Computed values

With r2SCAN+rVV10, we obtain for Hg1 Mn5 Rb2 Te8 Tl2 (space group Pccm, no. 49) a largest atomic magnetic moment of 4.31 μB, a saturation magnetization of 0.00 T and an energy change from FM to the most stable non-FM ordering of -213 meV per magnetic atom.
With DFT (r2SCAN), we obtain for HgZnSiO4 (space group I-4) a formation energy per atom of -1.84 eV/atom.
With DFT (PBEsol), we obtain for Sc2HfAu6 (space group I4/mmm) a resistivity of a square wire of width 8 nm at 300 K of 23.2 μΩ-cm.
Calculations on Ca1 Cu2 Si2 (space group I4/mmm, no. 139) (pair: Cu Si) with PET-MAD, in a cluster expansion on structures that the potential relaxed and DFT didn't yield an order–disorder T<sub>c</sub> (MLIP cluster expansion) of 2740 K, an antisite fraction at 1000 K from an MLIP-based cluster expansion of 0.0 % and an E<sub>ord</sub> (MLIP-CE) of 168 meV/atom.
With HSE06 with independent particles, at long wavelengths, we obtain for ZnS (space group P42/mnm) (wavelength: 193) a static refractive index (HSE06, independent-particle approximation) of 2.18 and a zero-frequency IPA birefringence from the HSE06 band structure of 0.009. Measurements on ZnS (phase not stated) find a refractive index of 2.36 (at 600 nm). Measurements on ZnS (wurtzite, P63mc) find a size of the birefringence of 0.02.
With DFT (PBEsol), we obtain for In1 N1 Zr3 (space group Pm-3m, no. 221) a theoretical density of 7.49 g/cm^3, an energy relative to the most stable decomposition products of 64 meV/atom and a N(E<sub>F</sub>) of 0.79 per eV per atom.
Calculations on As1 I1 Zn2 (space group Pmmn, no. 59) with hybrid DFT (HSE06) yield a calculated lowest direct bandgap of 1.58 eV.
With r2SCAN+rVV10, we obtain for Sr4Bi3I (space group Pm-3m) a magnetic moment of 0.00 μB per atom.
With DFT (r2SCAN), we obtain for Bi1 Cd1 In2 O6 (space group R3, no. 146) (remark: the magnetic order is undecided) a magnetic moment of 0.07 μB per atom.
Calculations on K1 Sb1 Sn1 (space group R-3m, no. 166) with r2SCAN+rVV10 yield an average volume per atom of 36.0 Å³/atom. Experimentally, K1 Sb1 Sn1 (P63mc) has a volume of 35.89 Å³/atom (diffraction).
With DFT (r2SCAN), we obtain for a (110)-oriented surface of Cd1 Ga1 Hg2 Mg4 (space group I4/mcm, no. 140) a surface energy of 0.66 J/m2.
Calculations on Br1 Dy1 I3 In1 (space group P-1, no. 2) with hybrid DFT (HSE06) (remark: 4f levels left out) yield a calculated bandgap of 3.23 eV.